Q: What does rVV10 give for Ge2SSe2Te (P3m1, trigonal)?
A: The density of states N(E) averaged over approximately EF ± 0.2 eV is 0.547 states/eV per atom, the elastic stiffness constant C11 is 73.59 GPa, the elastic stiffness constant C12 is 56.91 GPa, the elastic stiffness constant C13 is 17.55 GPa, the elastic stiffness constant C33 is 32.48 GPa and the elastic stiffness constant C44 is -2.93 GPa.

Task: estimate the r2SCAN result for LuPd2Ga2 (I4/mmm, tetragonal).
Answer: density of states N(E) averaged over approximately EF ± 0.2 eV 0.547 states/eV per atom, intraband plasma frequency ωp (isotropic average) 5.100 eV, in-plane Drude plasma frequency 4.798 eV, c-axis Drude plasma frequency 5.655 eV, directionally averaged resistivity–mean free path product 12.12 10⁻¹⁶ Ω m² and product of resistivity and electron mean free path in the ab plane 11.85 10⁻¹⁶ Ω m²

Q: What does r2SCAN+SOC give for NiAlGe (F-43m, cubic) (at a pressure of 16 GPa)?
A: The average volume per atom is 13.2 A^3/atom.

Task: estimate the AM05 result for La2CuZnSi2 (P-6m2, hexagonal) (remark: doubtful: it includes the strain energy of another functional's geometry).
Answer: formation energy from the elements -0.63 eV/atom

Task: estimate the LDA result for Ti4CP2N (P-3m1, trigonal).
Answer: density of states N(E) averaged over approximately EF ± 0.2 eV 0.467 states/eV per atom

Task: estimate the B1WC result for LaYCu2O2Te2 (P4mm).
Answer: calculated energy band gap 2.13 eV

Task: estimate the rVV10 result for SrZnAsI (R-3m, rhombohedral).
Answer: polycrystalline shear modulus in the Voigt-Reuss-Hill approximation 12.61 GPa, isotropic Young's modulus in the Voigt–Reuss–Hill (VRH) scheme 32.75 GPa, elastic stiffness constant C11 53.04 GPa, elastic stiffness constant C12 19.16 GPa, elastic stiffness constant C13 15.14 GPa and elastic stiffness constant C33 41.72 GPa

Task: estimate the r2SCAN+rVV10 result for gamma-TeO2 (P212121, orthorhombic).
Answer: average volume per atom 15.1 A^3/atom
Experiment gives TeO2 (P212121) a volume of 15.23 Å³/atom (diffraction).

Q: What does HSE06 give for rutile-type IrO2 (+3.38% shear deformation between [100] and [001])?
A: The density of states N(E) averaged over approximately EF ± 0.2 eV is 0.378 states/eV per atom, the E_strain is 4.758 meV atom⁻¹ and the shear stress is 4.309 GPa.

Task: estimate the HSE06 result for Ba3Zn2P4 (C2/m).
Answer: formation energy from the elements -0.97 eV/atom

Task: estimate the PET-OMat-S (machine-learned potential) result for ordered Sn0.875Si0.125 (R3m, rhombohedral).
Answer: formation energy from the elements 0.07 eV/atom

Task: estimate the optPBE-vdW result for VTa (P4/nmm, tetragonal).
Answer: density of states N(E) averaged over approximately EF ± 0.2 eV 1.618 states/eV per atom and mean carrier speed at the Fermi energy 3.780 10⁵ m/s

Q: What does r2SCAN+rVV10 give for Cs2V2Br5Cl (Amm2) (remark: not the ground state)?
A: The highest spin moment of any atom is 2.612 Bohr magnetons.

Q: What does r2SCAN give for InGa3AlAs2Sb3 (Cm, monoclinic) (at a pressure of 3 GPa) (remark: without LO-TO splitting)?
A: The highest-frequency Γ mode without LO–TO splitting is 345 cm^-1.

Q: What does PBEsol give for Cs2Na2Mg4SbAs3 (I4mm, tetragonal) (remark: doubtful)?
A: The relative permittivity εr (electronic contribution, averaged over directions) is 7.549 and the static refractive index n(0) averaged over directions is 2.748.

Q: What does r2SCAN+D4 give for NaLiCdO2 (P3m1) (+1.5% biaxial strain in the (11-20) plane)?
A: The E_strain is 2.180 meV atom⁻¹ and the average in-plane stress (σxx + σyy)/2 (tensile > 0) is 1.870 GPa.

Task: estimate the r2SCAN result for ZrHf3Al2C2 (P3m1, trigonal).
Answer: formation energy from the elements -0.79 eV/atom

Task: estimate the r2SCAN result for Pb3Sn2S3Se2 (R3m) (at 1 GPa).
Answer: ΔV/V -1.776 %

Task: estimate the sX-LDA result for ZrTeSe4 (C2/m, monoclinic).
Answer: electron band mass 0.14 m0

Task: estimate the r2SCAN+SOC result for ZrW2C (P63/mmc, hexagonal).
Answer: average volume per atom 15.0 A^3/atom

Task: estimate the AK13 result for SrCu2SiS4 (I-42m, tetragonal).
Answer: electron band mass 0.37 m0

Q: What does SCAN+rVV10 give for Al4PAsSb2 (P-4m2, tetragonal)?
A: The formation energy from the elements is -0.36 eV/atom.

Task: estimate the HSE12 result for Ag2In2Zr2TeSe5 (Pm).
Answer: calculated energy band gap 1.05 eV

Task: estimate the r2SCAN result for AlNbO4 (I41md).
Answer: wavenumber of the lowest-lying optical phonon at the Brillouin zone centre (negative if imaginary) 76.29 cm^-1